First-principles data

[PBEsol+DMFT] LaZrNi2 in Amm2: calculated E_gap = 0.00 eV
[r2SCAN] Pt2Ag2Zn in I4/mmm (remark: without LO-TO splitting): ω_max(Γ) = 216 1/cm
[r2SCAN+D3(BJ)-ATM+SOC] Ga2TaAsO8 in Cmmm, -2.4% biaxial strain in the (010) plane: calculated E_gap = 2.13 eV
[GAM] Ga3AlAs2Sb2 in R3m, -2% uniaxial strain along [1-100]: strain-induced change in total energy = 2.880 meV atom⁻¹, uniaxial stress σ (positive in tension) = -1.584 GPa
[r2SCAN] RuBiSe in P21/c: average volume per atom = 21.2 Å^3/atom
[HSE06] VCuAu2 in I-4m2 (remark: not the ground state; doubtful: the cell isn't fully relaxed): heat of formation = -0.09 eV atom⁻¹
[MACE-MPA-0 (machine-learned potential)] MnGe4 in Im-3m (remark: without LO-TO splitting): ω_max(Γ) = 180 1/cm
[MS-B86bl] InAl2NSb2 in Cm: heat of formation = -0.18 eV atom⁻¹
[r2SCAN] SrPdAs in P63/mmc: intrinsic resistivity at 300 K = 34.8 μΩ·cm
[LDA] B2NP in P-4m2, at 2 GPa: calculated minimum vertical band gap = 1.166 eV
[DD-PBE0] LiC2S2 in C2/m: calculated E_gap = 2.34 eV
[HSE06] CaCdSi in P63/mmc: elastic constant C33 = 52.26 GPa, elastic constant C44 = 34.27 GPa, νH = 0.212, polycrystalline longitudinal sound velocity = 4.799 km/s, polycrystalline shear wave velocity = 2.901 km/s, θD from the mean sound velocity = 332.2 K
[PBEsol] Sr2CaO3 in P-3m1: reciprocal of the direction-averaged inverse hole effective mass = 0.807 m₀, Voigt–Reuss–Hill shear modulus = 63.86 GPa, Young's modulus E in the Hill approximation = 157.8 GPa, elastic constant C11 = 179.8 GPa, elastic constant C12 = 57.58 GPa
[PBEsol] Rh2CuSn in I4/mmm: density of electronic states g(E) within roughly 0.4 eV on either side of the Fermi level = 0.488 states/eV per atom, maximum phonon frequency at Γ (simulation cell) = 233.1 1/cm
[PET-OMat-S (machine-learned potential)] AgCuIn2 in Amm2: wavenumber of the lowest-lying optical phonon at the Brillouin zone centre (negative if imaginary) = 56.17 1/cm
[HSE06] NbAg2Au2 in Cm: bulk modulus = 144 GPa
[HSEsol] RbBaP in P6_3/mmc: average volume per atom = 31.4 Å^3/atom
[r2SCAN] AgAlSnTe4 in I-4: average volume per atom = 34.0 Å^3/atom
[PBEsol] RbLuTe2 in P6_3/mmc: average volume per atom = 34.8 Å^3/atom
[r2SCAN] LiFeF6 in P312: heat of formation = -2.31 eV atom⁻¹
[WC] CuAgAl2Se4 in I-4 (remark: doubtful: it includes the strain energy of another functional's geometry): ΔE_mix vs. I-42d AgAlSe2 and I-42d CuAlSe2 = 7.623 meV atom⁻¹
[r2SCAN] In2Si in I4/mcm, on the lattice of In2Al: wavenumber of the lowest-lying optical phonon at the Brillouin zone centre (negative if imaginary) = -31.15 1/cm
[HSE06] LaTaSbO in P4/nmm: calculated E_gap = 0.00 eV
[r2SCAN] chalcopyrite silver aluminum sulfide, -2% uniaxial strain along [001]: calculated E_gap = 2.51 eV; vs expt.: unstrained AgAlS2 (I-42d): band gap = 3.13 eV (single crystal, room-temperature gap)
[r2SCAN] Nb2MoZn in P4/mmm: lattice parameter a = 3.282 Å, c = 6.091 Å, density = 8.787 g/cm³, mean nearest-neighbour distance = 2.771 Å
[PET-OMAD-S (machine-learned potential)] CaAl2Si2-type BaMg2As2: mean κ_lat (T = 300 K) = 4.816 W/mK, lattice thermal conductivity perpendicular to the c axis at 300 K = 5.066 W/mK, lattice contribution to the c-axis thermal conductivity at 300 K = 4.317 W/mK, average lattice thermal conductivity of the isotopically pure crystal at 300 K = 4.865 W/mK
[HSE06] BeHgCdSe3 in Imm2: CBM effective mass = 0.12 m₀
[r2SCAN] NbCoSi in F-43m: wavenumber of the lowest-lying optical phonon at the Brillouin zone centre (negative if imaginary) = 288.1 1/cm, mean κ_lat (T = 300 K) = 39.12 W/mK, average lattice thermal conductivity of the isotopically pure crystal at 300 K = 39.34 W/mK
[WC] KLaSe2 in P-3m1: heat of formation = -1.82 eV atom⁻¹
[MACE-MPA-0 (machine-learned potential)] MgY3C in Pm-3m: bulk modulus = 65 GPa
[AM05] ordered MnSb0.2As0.8 in Immm: density of electronic states g(E) within roughly 0.2 eV on either side of the Fermi level = 0.484 states/eV per atom, spin polarisation near the Fermi level = 16.38 %, largest single-site spin moment (m_max) = 3.714 μ_B
[LDA (VWN)] ordered ZnS0.75Se0.25 in P-4m2, at 16 GPa: calculated E_gap = 2.26 eV